DFT results

According to rVV10, HfSn4S6Se4 in P3m1 (-1.5% biaxial strain in the (0001) plane) (remark: without LO-TO splitting) has a highest zone-center phonon frequency of 332 cm⁻¹.
According to PBEsol, Ga₂AlPSb₂ in P3m1 has a lowest optical phonon at the zone centre (negative if imaginary) of 38.48 cm⁻¹, a mean lattice thermal conductivity at 300 K of 18.67 W/(m K), a lattice thermal conductivity across the c axis at 300 K of 19.93 W/(m K), a lattice thermal conductivity along the c axis at 300 K of 16.14 W/(m K) and a mean lattice thermal conductivity at 300 K with a single isotope of each element of 18.96 W/(m K).
At the r2SCAN level, rhombohedral Bi in R3̄m (biaxial ε_∥ = +0.8%, (112̄0) plane) shows a density of states within about 0.2 eV of the Fermi level of 0.074 states/eV per atom, an energy relative to the unstrained cell of 0.700 meV/atom and a mean in-plane stress, positive in tension of 0.398 GPa.
When unstrained BN (F-43m) is measured, the volume is 5.91 Å³/atom (diffraction). According to PBEsol, w-BN (uniaxially strained by -2.4% along [112̄0]) has a volume of 6 Å³ per atom.
According to PBEsol, ZrV₂N in P4/nmm has a bulk modulus of 220 GPa.
According to r2SCAN, TiRhAs in F-43m has a formation energy of -1.0 eV per atom.
At the PBEsol level, NbO₂ in Pa3̄ shows a density of states within about 0.4 eV of the Fermi level of 0.809 states/eV per atom.
At the GAM level, TiMoGe₄ in C2/m shows a formation energy of -0.4 eV per atom.
At the r2SCAN level, ZnCd₂C₃N₆ in C2/m shows a highest zone-centre vibration of the computed cell of 2049 cm⁻¹ and an energy of mixing from CdCN2 and ZnCN2 in the R-3m structure of 8.292 meV/atom.
According to HSE06, ScInBiO₂ in I4mm (biaxial ε_∥ = +2.4%, (001) plane) has a calculated band gap of 0.0 eV.
At the SOGGA level, ordered In₀.₈Ga₀.₂As₀.₆Sb₀.₄ in R3m (remark: without LO-TO splitting) shows a highest zone-center phonon frequency of 219 cm⁻¹.
According to HSE06, ordered Mg₀.₂₅Hg₀.₇₅Se₀.₂₅S₀.₂₅Te₀.₅ in Pm has a calculated smallest direct gap of 0.478 eV.
According to r2SCAN, YInO₃ in Pnma (under +0.75% shear between [001] and [010]) has a lowest optical phonon at the zone centre (negative if imaginary) of 46.83 cm⁻¹, a mean electronic relative permittivity of 4.222 and a long-wavelength refractive index (mean over directions) of 2.055.
According to LDA, AlNbO4 in F-43m (remark: doubtful: it includes the strain energy of another functional's geometry) has a formation energy of -3.0 eV per atom.
According to PET-OMAD-S (machine-learned potential), MoIrZn in P4mm has a lowest optical phonon at the zone centre (negative if imaginary) of 75.25 cm⁻¹.
According to TASK, CaCdZn2S4 in Amm2 (-0.75% uniaxial strain along [100]) has a calculated band gap of 3.3 eV.
At the rVV10 level, CdThBr6 in C2/m shows a formation energy of -1.7 eV per atom.
At the SevenNet-0 (machine-learned potential) level, PdPt2Bi2 in R-3m (+2% biaxial strain in the (0001) plane, other dimensions held) (remark: without LO-TO splitting) shows a highest zone-center phonon frequency of 128 cm⁻¹.
At the HSE06+D3(BJ) level, AsSe₂ in C2/m shows a lowest optical phonon at the zone centre (negative if imaginary) of -94.46 cm⁻¹.
In experiments on GaAs (F-43m), the volume is 22.59 Å³/atom (diffraction). According to WC, zinc-blende GaAs has a volume of 23 Å³ per atom.
According to PBEsol, ScHfN2 in R-3m (remark: without LO-TO splitting) has a highest zone-center phonon frequency of 593 cm⁻¹.
At the PBEsol+D4 level, H₃SBr in R3m (uniaxially strained by -1.5% along [11̄00]) shows an energy relative to the unstrained cell of 0.231 meV/atom and a uniaxial stress, positive in tension of -0.339 GPa.
At the SevenNet-l3i5 (machine-learned potential) level, Na2CdSiSeTe3 in Cm shows a bulk modulus of 17 GPa.
According to PET-OMat-S (machine-learned potential), SrNiCuGa in R3m (remark: without LO-TO splitting) has a highest zone-center phonon frequency of 235 cm⁻¹.